Formula; Symmetry; measured; Functional; Result
Y6Nb21C26; Fm-3m; -; DFT (r2SCAN); "ρ 7.17 g/cm3; energy above the lowest-energy combination of other phases 57 meV/atom; cohesive energy 7.33 eV per atom; DOS at EF 0.36 per eV per atom"
MgRh3Ge2; Pnma; -; DFT (r2SCAN); magnetization M 0.00 Bohr magnetons per atom
BaCuScS3; Cmcm; band gap 2.06 eV (powder, diffuse reflection spectroscopy); hybrid DFT (HSE06); "computed minimum vertical gap between the valence and conduction bands 1.99 eV; computed band gap in the presence of spin-orbit coupling 1.76 eV"
magnesium metasilicate; P-1; MgSiO3 (Pbca): volume 10.42 Å³/atom (diffraction); PBE0; cell volume per atom 11.0 Å3/atom